Computed values

BeTe in F-43m by DFT-HSE06 => calculated minimum direct energy gap 4.47 eV, calculated E_g (with SOC) 2.35 eV, crystal density 5.07 g cm⁻³, energy relative to competing phases -500 meV atom⁻¹ [measured: smallest direct gap 4.1 eV (zinc blende, 300 K, optical reflection), band gap 2.8 eV (indirect), density 5.09 g/cm³]
defect zincblende Si3P4 by DFT-HSE06 => calculated minimum direct energy gap 1.09 eV
cubic ordered Ga0.75Al0.25Sb in P-43m by DFT-HSE06 => calculated minimum direct energy gap 1.03 eV, calculated E_g (with SOC) 0.79 eV, crystal density 5.17 g cm⁻³, energy relative to competing phases 3 meV atom⁻¹
trigonal PtCoAsO6 in P312 by r2SCAN+U => calculated minimum direct energy gap 0.39 eV
cubic ordered BaHf0.5Ti0.5O3 in Fm-3m by DFT-HSE06 => calculated minimum direct energy gap 3.99 eV
thortveitite-type thulium disilicate by DFT-HSE06 (remark: 4f levels left out) => calculated minimum direct energy gap 6.65 eV, calculated E_g (with SOC) 6.65 eV
BiCu3Co4O12 in Im-3 by r2SCAN+U+rVV10 => calculated minimum direct energy gap 0.66 eV, calculated E_g (with SOC) 0.55 eV
orthorhombic In2Sr2O5 in Pbcm by DFT-HSE06 => calculated minimum direct energy gap 3.18 eV, calculated E_g (with SOC) 3.18 eV, crystal density 5.76 g cm⁻³, energy relative to competing phases 80 meV atom⁻¹
MgScAlO4 in R3m by DFT-HSE06 => calculated minimum direct energy gap 6.13 eV, crystal density 3.54 g cm⁻³, energy relative to competing phases 53 meV atom⁻¹
lanthanum zirconate pyrochlore by HSEsol => calculated minimum direct energy gap 5.57 eV, calculated E_g (with SOC) 5.54 eV, crystal density 6.19 g cm⁻³, energy relative to competing phases -54 meV atom⁻¹ [measured: density 6.07 g/cm³ (pyrochlore, single crystal, X-ray density, X-ray diffraction)]
tetragonal InMnCuSe3 in P-4 by DFT-HSE06 => calculated minimum direct energy gap 1.42 eV, calculated E_g (with SOC) 1.39 eV
monoclinic Mn2CuCaO6 in C2/m by r2SCAN+U => calculated minimum direct energy gap 2.21 eV
monoclinic SnSiTe3 in P21/c by DFT-HSE06 => calculated minimum direct energy gap 1.64 eV
monoclinic AuCuTe2Se2 in P2/c by DFT-HSE06 => calculated minimum direct energy gap 0.60 eV, calculated E_g (with SOC) 0.20 eV
Gd3AlO6 in P-1 by DFT-HSE06 => calculated minimum direct energy gap 4.82 eV, calculated E_g (with SOC) 4.79 eV
cubic HgAg6Br8 in Fm-3m by DFT-HSE06 => calculated minimum direct energy gap 1.96 eV
monoclinic TaNa5O5 in C2/c by DFT-HSE06 => calculated minimum direct energy gap 4.12 eV
monoclinic SnHgAg2Se2S2 in C2 by DFT-HSE06 => calculated minimum direct energy gap 0.84 eV
orthorhombic lanthanum scandate by DFT-HSE06 => calculated minimum direct energy gap 5.86 eV [measured: band gap 6.0 eV (onset of optical conductivity)]
orthorhombic Sn2Sr3O7 in Cmc21 by DFT-HSE06 => calculated minimum direct energy gap 4.26 eV
tetragonal GaInMgO4 in P4122 by r2SCANh => calculated minimum direct energy gap 3.78 eV, calculated E_g (with SOC) 3.78 eV, crystal density 5.81 g cm⁻³, energy relative to competing phases 33 meV atom⁻¹
monoclinic LaSb3S6 in P21/m by DFT-HSE06 => calculated minimum direct energy gap 1.61 eV
Nd2O3 in R-3c by DFT-HSE06 (remark: 4f levels left out) => calculated minimum direct energy gap 5.65 eV [measured: Nd2O3 (C-form, Ia-3): optical gap 4.0 eV (film, 298 K, UV absorption edge)]
cubic ordered Cd0.75Zn0.25Se in P-43m by DFT-HSE06 => calculated minimum direct energy gap 1.66 eV, calculated E_g (with SOC) 1.52 eV